Compound  Symmetry  observed  Functional  Remark  Formation energy per atom [eV atom⁻¹]
O6 S1 Y2  I$\bar{4}$2m, No. 121  -  PBEsol  -  -2.77
C2 Si1 Ti6  P$\bar{6}$, No. 174  -  r2SCAN  -  -0.58
NbTe3  P21/m  -  r2SCAN+D3(BJ)  -  -0.38
B2 Mg2 Pt5 V1  P4/mbm, No. 127  -  PBE  -  -0.47
Nb2Ag  Fmmm  -  PET-OMAD-S (machine-learned potential)  -  0.11
ordered RhSbSe$_{0.25}$S$_{0.75}$  R3, No. 146  -  HSE06  -  -0.79
AuCu2Al  P21/m  -  PET-OMAD-S (machine-learned potential)  -  -0.21
Cd2Hg2ZnTe5  I-4m2  -  PBEsol  -  -0.28
Ca1 Se6 Zn5  C2/m, No. 12  -  r2SCAN  -  -0.81
Mo1 Pt3 S8  C2/m, No. 12  -  SevenNet-0 (machine-learned potential)  doubtful: it includes the strain energy of another functional's geometry  -0.38
Au1 Ni1 Sn4  P4/mmm, No. 123  -  SCAN  doubtful: it includes the strain energy of another functional's geometry  -0.14
ordered Ba$_{0.5}$Sr$_{0.5}$RuO$_3$  P3m1, No. 156  -  TPSS  doubtful: it includes the strain energy of another functional's geometry  -1.81
C5 Ge1 Si10  P3m1, No. 156  -  vdW-DF3-opt2  doubtful: it includes the strain energy of another functional's geometry  0.59
As2 Ba2 Bi2 Ca1 Cd2 Mg1  Cm, No. 8  -  PET-MAD-S 1.6 (machine-learned potential)  -  -0.90
Au5 Co1 Fe1 Pt1  Pmm2, No. 25  -  TM  doubtful: it includes the strain energy of another functional's geometry  0.13
ordered Cd$_{0.75}$Hg$_{0.25}$S$_{0.5}$Se$_{0.5}$  R3m, No. 160  -  PBEsol  -  -0.47
Bi1 Ti7  I4/mmm, No. 139  -  rMS-RPBEl  doubtful: it includes the strain energy of another functional's geometry  -0.07
Co2 Fe5 Ni1  Cmm2, No. 35  -  r2SCAN  doubtful: it includes the strain energy of another functional's geometry  -0.04
K2MgBr2Cl2  I4/mmm  -  PBEsol  -  -1.89
Fe1 Mo1 Ti6  I4/mmm, No. 139  -  PET-OMat-S (machine-learned potential)  -  -0.08
Ge1 Pd3 Si2 Ti3  Imm2, No. 44  -  r2SCAN  -  -0.70
La1 Mg5  F$\bar{4}$3m, No. 216  -  PBEsol  -  -0.02
In4NPAs2  P3m1  -  r2SCAN  -  -0.15
Pb3 Se7 Zn4  Cm, No. 8  -  WC  doubtful: it includes the strain energy of another functional's geometry  -0.43
Be1 Cd5 Te6  P3m1, No. 156  -  SevenNet-l3i5 (machine-learned potential)  -  -0.41
Ge1 Mg1 Se4 Sn2  Pm, No. 6  -  r2SCAN+rVV10  -  -0.60
As1 Cu3 Se4  P$\bar{4}$3m, No. 215  As1 Cu3 Se4 (I-42m): formation enthalpy = -0.1895 eV/atom (powder, 298 K, EMF)  PET-OMat-S (machine-learned potential)  -  -0.15
In2Ga2PSb3  P-4m2  -  LDA  doubtful: it includes the strain energy of another functional's geometry  -0.12
ordered In$_{0.75}$Al$_{0.25}$P$_{0.75}$As$_{0.25}$  Amm2, No. 38  -  HSE06  doubtful: it includes the strain energy of another functional's geometry  -0.40
Pb3 Se2 Te2 Zn1  R3m, No. 160  -  r2SCAN+rVV10  doubtful: it includes the strain energy of another functional's geometry  -0.50
Hf1 Ta2 W8  C2/m, No. 12  -  r2SCAN  -  -0.03
Ge4 Ni1  P3$_1$21, No. 152  -  BEEF-vdW  doubtful: it includes the strain energy of another functional's geometry  0.06